W3MoO12 (I4mm) (-2.4% uniaxial strain along [100]) was studied in evGW0@r2SCAN, where its theoretical E_gap equals 1.27 eV. Within r2SCAN+rVV10, Ni9ZnSb2 (I4/mmm) (I4/mmm order with 56% unlike pairs) is found to have an electronic DOS in a window of about ±0.4 eV centered on the Fermi energy of 0.775 states/eV per atom. Within r²SCAN, Ag3C (P6322) (on the lattice of Pd3C) is found to have an electronic DOS in a window of about ±0.2 eV centered on the Fermi energy of 0.601 states/eV per atom. Within PET-OMat-S (machine-learned potential), trigonal HgPbSe₃Zn (P3m1) is found to have an elastic stiffness coefficient c11 of 44.28 GPa, an elastic stiffness coefficient c12 of 33.74 GPa, an elastic stiffness coefficient c13 of 26.16 GPa, an elastic stiffness coefficient c33 of 58.89 GPa and an elastic stiffness coefficient c44 of -17.97 GPa. orthorhombic ClINi₂S₂ (Pmm2) was studied in vdW-DF-C09, where its electronic DOS in a window of about ±0.2 eV centered on the Fermi energy equals 0.724 states/eV per atom. Within PET-OMat-S (machine-learned potential), Zr2MoSb (P4/mmm) is found to have an E_form of -0.33 eV per atom. Within HSE12s, orthorhombic GaPtV (Cmcm) (uniaxially strained by -4.5% along [010]) is found to have a net magnetic moment μ of 0.00 Bohr magnetons per atom. In experiments on unstrained Nb3Pt (Pm-3n), the volume is 17.16 Å³/atom (diffraction). Within HSE12s, A15 Nb3Pt (Pm-3n) (-1% biaxial strain in the (110) plane) is found to have an atomic volume of 16.9 Å3/atom. Within r²SCAN, ScTi2InN (P4/mmm) is found to have an elastic stiffness coefficient c33 of 227.6 GPa, an elastic stiffness coefficient c44 of 80.04 GPa, a Voigt-Reuss-Hill Poisson ratio ν_VRH of 0.314, a polycrystalline longitudinal sound velocity of 6.268 km/s, a vt (polycrystal) of 3.263 km/s and an elastic Debye temperature θD of 434.5 K. monoclinic Hg₅S₄SeTeZn (Pm) was studied in r²SCAN, where its unit-cell parameter a equals 6.016 Å, its b-axis length equals 4.211 Å, its unit-cell edge length c equals 12.77 Å, its calculated density equals 7.206 g cm⁻³, its ⟨dNN⟩ equals 2.537 Å and its conventional unit cell angle β equals 90.27 degrees. Within r²SCAN, rhombohedral Ca₄CdPb₂ (R-3m) (remark: without LO-TO splitting) is found to have a maximum zone-center phonon frequency (no LO-TO splitting) of 172 1/cm. monoclinic Ca₂N₃PSnTi (Pm) ((001) biaxial strain, ε = +2.4%) was studied in HSEsol, where its theoretical E_gap equals 0.92 eV. Experiment gives Cu2ZnGeSe4 (I-42m) a = 5.62, c = 11.06 Å (stannite) and a density of 5.52 g/cm³ (stannite, X-ray). stannite Cu2ZnGeSe4 (I-42m) was studied in r²SCAN, where its unit-cell parameter a equals 5.580 Å, its unit-cell edge length c equals 11.19 Å, its calculated density equals 5.535 g cm⁻³ and its ⟨dNN⟩ equals 2.406 Å. Within WC, Cu3Au-type InNi₃ (sheared by +3.6% between the [110] and [001] axes) is found to have a net magnetic moment μ of 0.12 Bohr magnetons per atom. Within HSE06, SrRhHgGa2 (P4/mmm) (remark: doubtful: it includes the strain energy of another functional's geometry) is found to have an E_form of -0.49 eV per atom. Within PBEsol, trigonal CdSe₃Zn₂ (P3m1) (constrained to the CdZn₂S₃ lattice) (remark: without LO-TO splitting) is found to have a maximum zone-center phonon frequency (no LO-TO splitting) of 279 1/cm.